DFT results

When SrPbNb2O6 [P4/mmm, #123] is calculated with PBE, the volume is 14 Å³ per atom.
When InAlSb2 [R3m] is calculated with PBE, the volume is 33 Å³ per atom.
When AlB5Sb6 [Amm2, #38] is calculated with PBE+D3(BJ), the volume is 23 Å³ per atom.
When monoclinic AlNbO4 [C2/m, #12] (+2.4% strain applied along the [100] axis) is calculated with revPBE, the volume is 12 Å³ per atom.
When Fe2Co3Pt [Cmmm] (+1.6% biaxial strain in the (100) plane) is calculated with EAM (force field), the volume is 12 Å³ per atom.
When Ta3Nb4Ru7 [P4mm, #99] (+0.75% equibiaxial strain in (001)) is calculated with PET-OMat-S (machine-learned potential), the volume is 16 Å³ per atom.
We ran PBE on CeSi [Pnma] (-3% uniaxial strain along [010]) and found that its volume is 23 Å³ per atom. As measured, unstrained CeSi (Pnma) has a volume of 24.42 Å³/atom (diffraction).
When HgRuP2 [R3m, #160] (pressure: 6 GPa) is calculated with rev-vdW-DF2, the volume is 20 Å³ per atom.
We ran PBE on CuGaSiO4 [Cc, #9] (-1% equibiaxial strain in (001)) and found that its volume is 12 Å³ per atom.
When K2AgBi [Cmcm, #63] (-0.75% strain applied along the [100] axis) is calculated with PBE, the volume is 37 Å³ per atom. In the lab, unstrained K2AgBi (C2221) shows a volume of 35.01 Å³/atom (diffraction).
We ran SevenNet-0 (machine-learned potential) on Li2CoGeO4 [P2/m, #10] and found that its volume is 9 Å³ per atom.
When KInH2O2 [Amm2] is calculated with PBE, the volume is 16 Å³ per atom.
We ran r2SCAN on zinc-blende SiGe [F-43m] (at 4 GPa) and found that its volume is 20 Å³ per atom.
We ran PET-OMat-S (machine-learned potential) on HfVO4 [Cmmm, #65] (+1.5% strain applied along the [001] axis) and found that its volume is 12 Å³ per atom.
When WMoSSe3 [P3m1] is calculated with GFN1-xTB (tight binding) (remark: doubtful: it relaxed to a cell whose proportions differ from the given one's by over 8%), the volume is 19 Å³ per atom.
When Pb4SeTe3 [R-3m, #166] is calculated with PET-MAD-S 1.6 (machine-learned potential), the volume is 34 Å³ per atom.